{"compound": "cubic Ru2NbTi", "space_group": "Fm-3m, No. 225", "method": "PBEsol", "atomic volume [Å3/atom]": 15}
{"compound": "hexagonal ReWS2Se2", "space_group": "P-6m2, No. 187", "method": "PBE+D3(BJ)", "atomic volume [Å3/atom]": 19}
{"compound": "eta2-CuAl", "system": "started as P-1", "method": "EAM (force field)", "remark": "doubtful: it relaxed to a cell whose proportions differ from the given one's by over 8%", "atomic volume [Å3/atom]": 13, "lab value": "volume = 14.03 Å³/atom (diffraction)"}
{"compound": "tetragonal AlIn3", "space_group": "P4/mmm, No. 123", "method": "optB86b-vdW", "atomic volume [Å3/atom]": 24}
{"compound": "trigonal Zn2MgO3", "space_group": "P3m1, No. 156", "system": "-3% biaxial strain in the (10-10) plane", "method": "rigid-ion Morse (force field)", "atomic volume [Å3/atom]": 11}
{"compound": "tetragonal TiAl2SrO6", "space_group": "I-42m, No. 121", "method": "MACE-MPA-0 (machine-learned potential)", "atomic volume [Å3/atom]": 10}
{"compound": "tetragonal ScNaO2", "space_group": "I41/amd, No. 141", "method": "MACE-MPA-0+D3(BJ) (machine-learned potential)", "atomic volume [Å3/atom]": 11, "lab value": "ScNaO2 (R-3m): volume = 11.77 Å³/atom (diffraction)"}
{"compound": "InBBi2", "space_group": "R3m", "method": "PBE", "atomic volume [Å3/atom]": 28}
{"compound": "monoclinic SnGe3Se2Te2", "space_group": "Pm, No. 6", "system": "-1.5% biaxial strain in the (001) plane", "method": "rev-vdW-DF2", "atomic volume [Å3/atom]": 26}
{"compound": "orthorhombic Ni5PtMn2", "space_group": "Cmmm, No. 65", "method": "PET-OMat-S (machine-learned potential)", "atomic volume [Å3/atom]": 12}
{"compound": "ferberite (FeWO4)", "space_group": "P2/c", "method": "PET-OMat-S (machine-learned potential)", "atomic volume [Å3/atom]": 12, "lab value": "volume = 11.25 Å³/atom (diffraction)"}
{"compound": "Mo2S3Se", "space_group": "P3m1", "method": "rVV10", "atomic volume [Å3/atom]": 19}
{"compound": "gray selenium (Se)", "system": "+1.6% uniaxial strain along [11-20]", "method": "PET-MAD-S 1.6+D3(BJ) (machine-learned potential)", "remark": "doubtful: it relaxed to a cell whose proportions differ from the given one's by over 8%", "atomic volume [Å3/atom]": 28, "lab value": "unstrained Se (P3221): volume = 27.10 Å³/atom (diffraction)"}
{"compound": "trigonal Al3GaAs4", "space_group": "P-3m1, No. 164", "method": "PBEsol", "atomic volume [Å3/atom]": 18}
{"compound": "orthorhombic SiGe", "space_group": "Pmma, No. 51", "method": "PET-OMat-S (machine-learned potential)", "atomic volume [Å3/atom]": 22}
{"compound": "L12 Rh3Ta", "method": "PET-MAD-S 1.6 (machine-learned potential)", "atomic volume [Å3/atom]": 14, "lab value": "volume = 14.38 Å³/atom (diffraction)"}
{"compound": "rhombohedral SnZrPb2O6", "space_group": "R3m, No. 160", "method": "LDA", "atomic volume [Å3/atom]": 14}
{"compound": "Fe5CoB6", "space_group": "Amm2", "system": "+3.6% biaxial strain in the (100) plane", "method": "PET-OMat-S (machine-learned potential)", "atomic volume [Å3/atom]": 8}
{"compound": "orthorhombic PdRb2Te2", "space_group": "Immm, No. 71", "system": "+3% biaxial strain in the (001) plane", "method": "PBE", "atomic volume [Å3/atom]": 39}
{"compound": "rhombohedral AgKBrI", "space_group": "R3m, No. 160", "system": "at 1 GPa", "method": "LDA", "atomic volume [Å3/atom]": 28}
{"compound": "hexagonal InMo3Te3", "space_group": "P63/m, No. 176", "system": "+0.5% biaxial strain in the (11-20) plane", "method": "PET-OMat-S (machine-learned potential)", "atomic volume [Å3/atom]": 27}
{"compound": "trigonal In2PSb", "space_group": "P3m1, No. 156", "system": "+1.5% uniaxial strain along [0001]", "method": "SevenNet-l3i5 (machine-learned potential)", "atomic volume [Å3/atom]": 32}
{"compound": "tetragonal Sn3SSeTe", "space_group": "I4mm, No. 107", "system": "+2% biaxial strain in the (100) plane", "method": "CHGNet 0.3.0 (machine-learned potential)", "atomic volume [Å3/atom]": 29}
{"compound": "tetragonal Cd2STe", "space_group": "P4/mmm, No. 123", "method": "PBE", "atomic volume [Å3/atom]": 25}
{"compound": "In2AlGaN3As", "space_group": "Cm", "method": "PET-OMat-S (machine-learned potential)", "atomic volume [Å3/atom]": 16}
{"compound": "stannite HgCu2GeS4", "system": "-1% biaxial strain in the (001) plane", "method": "r2SCAN", "atomic volume [Å3/atom]": 20, "lab value": "unstrained HgCu2GeS4 (I-42m): volume = 19.84 Å³/atom (diffraction)"}
{"compound": "CdHg2Se3", "space_group": "C2", "method": "PET-OMAD-S+D3(BJ) (machine-learned potential)", "atomic volume [Å3/atom]": 24}
{"compound": "orthorhombic Zr2SrBaO6", "space_group": "Pmm2, No. 25", "system": "+1.5% biaxial strain in the (001) plane", "method": "r2SCAN", "atomic volume [Å3/atom]": 15}
{"compound": "rhombohedral In2Sc3N5", "space_group": "R-3m, No. 166", "method": "PET-OMat-S+D3(BJ) (machine-learned potential)", "atomic volume [Å3/atom]": 12}
{"compound": "PdNi3GeSi3", "space_group": "Pm", "system": "+1% biaxial strain in the (100) plane", "method": "PET-OMAD-S (machine-learned potential)", "atomic volume [Å3/atom]": 13}
{"compound": "orthorhombic Ag2Mo5", "space_group": "Fmmm, No. 69", "system": "-2.25% biaxial strain in the (001) plane", "method": "PBEsol", "atomic volume [Å3/atom]": 15}
{"compound": "monoclinic In4P3As", "space_group": "Cm, No. 8", "system": "+1% biaxial strain in the (001) plane", "method": "GFN1-xTB (tight binding)", "atomic volume [Å3/atom]": 27}